DFT results

Task: estimate the LDA result for a neutral vacant Sn site in Si2GeSn (space group P-4m2) (32-atom cell, chemical potentials of the pure elements).
Answer: energy of formation 2.75 eV

Q: What does r2SCAN+rVV10 give for a neutral Bi vacancy in Bi2Al4O9 (space group Pbam) (30-atom cell)?
A: The total magnetic moment per cell is 1.001 Bohr magnetons and the maximum local spin moment is 0.483 Bohr magnetons.

Task: estimate the PBE+D3 result for SnCs2GeBr6 (space group P4/mmm).
Answer: formation energy -1.44 eV atom⁻¹

Q: What does SevenNet-l3i5 (machine-learned potential) give for Tl2FeGeTe4 (space group I-42m)?
A: The G_H is 7.80 GPa, the Young's modulus (Voigt–Reuss–Hill average) is 20.69 GPa, the stiffness matrix element C11 is 27.84 GPa, the stiffness matrix element C12 is 18.15 GPa, the stiffness matrix element C13 is 11.82 GPa and the stiffness matrix element C33 is 40.60 GPa.

Task: estimate the TPSS result for a N-on-C substitution (site 1 of 2) in hafnium carbide (HfC) (space group P6_3mc) (25% N-doped) (remark: doubtful).
Answer: total magnetic moment per cell 0.028 Bohr magnetons and maximum local spin moment 0.002 Bohr magnetons

Task: estimate the LDA result for a neutral vacant Mg site in rock-salt MgSe (space group Fm-3m) (supercell of 32 atoms).
Answer: calculated maximum bandgap in the neighbourhood of the Fermi energy 1.694 eV and calculated ε(lowest unoccupied) − ε(highest occupied) 0.000 eV
In the lab, undoped MgSe (zinc blende, F-43m) shows a band gap of 4.05 eV (300 K).

Q: What does PBE+D3(BJ) give for a neutral vacant W site in 2H-WSe2 (+2.4% biaxial (0001) strain, 24-atom supercell, Se-rich conditions)?
A: The energy of formation is 3.14 eV.

Q: What does HSE06 give for the (100) facet of gallium aluminum phosphide (GaAl4P5) (space group I-4m2) (5.8 Å thick film)?
A: The electron affinity (EA) is 4.94 eV.

Q: What does GGA-PBE give for the (11-20) NbBSi2 surface (space group R3m) (6.2 Å thick film)?
A: The workfunction is 3.88 eV.

Q: What does vdW-DF2 give for the (11-20) surface of Ti2CN (space group R-3m) (4.5 Å film) (remark: doubtful: it includes the strain energy of another functional's geometry)?
A: The E_surf is 3.04 J/m².

Q: What does PW91 give for the (001) wolframite NbInO4 surface (5.2 Å thick film)?
A: The calculated lowest direct bandgap is 2.542 eV.

Task: estimate the PBE+D3(BJ) result for α-V2O5.
Answer: hole conductivity effective mass (directional harmonic mean) 3.171 m₀

Q: What does GGA-PBEsol give for the (10-10) facet of calcium nickel silicide (CaNi2Si) (space group P6_3/mmc) (10.3 Å thick film)?
A: The workfunction is 3.62 eV.

Task: estimate the HSE06@PBE result for TlNa4Cl4Br (space group C2/m).
Answer: calculated bandgap 4.32 eV

Q: What does r²SCAN give for the (0001) facet of nickel oxide (Ni2O3) (space group R-3c) (4.4 Å thick film)?
A: The net magnetization is 0.40 μB per atom.

Q: What does r²SCAN give for the (100) facet of gallium aluminum antimonide (Ga2AlSb3) (space group I-4m2) (4.4 Å thick film)?
A: The E_surf is 0.48 J/m².

Task: estimate the HSE06 result for the (001) surface of rock-salt PbSe (space group Fm-3m) (12.4 Å film).
Answer: calculated bandgap 1.54 eV
When bulk PbSe (Fm-3m) is measured, the band gap is 0.28 eV (direct).

Q: What does GGA-PBEsol give for a Se-on-S substitution in greenockite (CdS) (1-in-18 replacement)?
A: The unit-cell edge length a is 4.134 angstrom, the unit cell dimension c is 6.727 angstrom, the mean distance between the dopant and its 4 nearest neighbours is 2.613 angstrom and the ΔV_atom/V_atom is 0.736 %.

Q: What does r²SCAN give for S substituting for Br in Th2N2BrCl (space group P21/m) (1 in 4)?
A: The unit-cell edge length a is 7.274 angstrom, the lattice parameter b is 4.086 angstrom, the unit cell dimension c is 8.176 angstrom, the mean distance between the dopant and its 18 nearest neighbours is 3.514 angstrom and the ΔV_atom/V_atom is -1.597 %.

Task: estimate the PET-MAD-S 1.6 (machine-learned potential) result for Ag2In5 intermetallic (space group C2/m) (remark: without LO-TO splitting).
Answer: maximum zone-center phonon frequency (no LO-TO splitting) 133 cm^-1

Q: What does GGA-PBE give for the (010) facet of lithium niobium oxide (LiNb2O5) (space group Pmmn) (18.2 Å thick film) (remark: doubtful: it includes the strain energy of another functional's geometry)?
A: The E_surf is 0.47 J/m².

Q: What does r²SCAN give for Hf substituting for W in W (space group Im-3m) (1 in 32)?
A: The energy of substitution is -0.13 eV.

Q: What does GGA-PBE give for the (10-10) facet of magnesium sulfide (MgS) (space group P6_3mc) (7.0 Å thick film)?
A: The electron affinity (EA) is 3.85 eV.

Task: estimate the PET-MAD-S 1.6 (machine-learned potential) result for the (100) facet of hafnium zirconium nitride (HfZr2N3) (space group C2/m) (6.9 Å thick film).
Answer: E_surf 1.45 J/m²

Q: What does mBJ give for GaAlIn2Sc4N8 (space group Fmm2)?
A: The electron effective mass is 0.84 m₀.

Q: What does LDA give for TlLuAsCl (space group R3m)?
A: The average high-frequency dielectric constant is 7.864 and the directionally averaged long-wavelength refractive index is 2.804.

Task: estimate the GGA-PBEsol result for the (101) rutile GeO2 surface (space group P4_2/mnm) (7.3 Å thick film).
Answer: calculated lowest direct bandgap 2.277 eV
When bulk GeO2 (rutile, P42/mnm) is measured, the band gap is 4.68 eV (10 K, optical absorption).

Task: estimate the GGA-PBE result for a neutral C interstitial defect in tantalum cobalt nitride (Ta4Co2N) (space group Fd-3m) (28-atom cell, chemical potentials of the pure elements).
Answer: energy of formation -0.07 eV

Q: What does LDA give for gallium aluminum arsenide (Ga2Al3As5) (space group Cm) (remark: doubtful: it includes the strain energy of another functional's geometry)?
A: The formation energy is -0.43 eV atom⁻¹.

Task: estimate the LAK result for tungsten molybdenum silicide (W3MoSi8) (space group P2/m) (remark: doubtful: it includes the strain energy of another functional's geometry).
Answer: formation energy -0.25 eV atom⁻¹

Q: What does GGA-PBEsol give for a sheet of W2S3Se (space group Cm) (1 layer) (remark: doubtful)?
A: The electron affinity (EA) is 3.78 eV.

Task: estimate the GGA-PBE result for niobium molybdenum sulfide (NbMoS3) (space group P2_1/m).
Answer: calculated bandgap 0.00 eV